Computed values

r2SCAN+rVV10 predicts that SrSn3S4 (Pm, No. 6) has a cell volume per atom of 24.9 Å³/atom.

r2SCAN+rVV10 predicts that CsGaP (Immm, No. 71) has a ΔH_f of -0.49 eV/atom.

B3LYP gives Mg31TlGe16 (I-43m, No. 217) a theoretical density of 3.29 g cm⁻³ and an energy above the convex hull of competing phases of 28 meV atom⁻¹.

B3LYP predicts that Y8TaV7O32 (I-4) has a ΔH_f of -3.33 eV/atom.

HSE06 gives CdZn4Se4S (I-4, No. 82) a calculated smallest valence-to-conduction band separation at the same k-point of 2.38 eV and a calculated band gap with SOC of 2.26 eV.

r2SCAN gives a (010) slab of TiGe11N16 (Pm, No. 6) a specific surface energy of 2.33 J/m².

r2SCAN+rVV10 gives a (01-12) slab of As3Se2 (R-3m, No. 166) a specific surface energy of 0.09 J/m².

r2SCAN predicts that the boron interstitial (B_{i}) in Ba2CaO3 (P-3m1, No. 164) has a V(host + one B atom) − V(host) of 10.8 Å^3 and a change in total cell magnetisation on addition of one boron atom of 0.00 μ_B.

r2SCAN predicts that LaIr7 (Fm-3m, No. 225) has a bulk modulus K of 276 GPa.

r2SCAN predicts that Ag3Cd (I4/mmm) has a cell volume per atom of 17.9 Å³/atom.

r2SCAN+rVV10 predicts that a (210) slab of Sn5O6 (P2_1/c, No. 14) has a specific surface energy of 0.64 J/m².

PBEsol gives Y3Au (Pnma) a G of 24 GPa and a modulus of elasticity in tension of 62 GPa.

HSE06 predicts that Zn2MnO4 (Pbam, No. 55) has a calculated energy gap of 3.23 eV.

r2SCAN gives NaZrNi (Cmcm) a cell volume per atom of 23.0 Å³/atom.

RPBE predicts that a (112) slab of BaAu3Si (I4mm, No. 107) (remark: on the Si side of (112), O next to Ba, H to Ba and Si) has a dissociative adsorption barrier of gas-phase H2O (RPBE) of 0.19 eV, a dissociation barrier of adsorbed H2O (RPBE) of 0.70 eV and a RPBE transition-state energy for H2O dissociation of 0.193 eV.

HSE06 gives perovskite strontium stannate (Pnma, No. 62) a cell volume per atom of 13.2 Å³/atom. As measured, it has a volume of 13.07 Å³/atom (diffraction).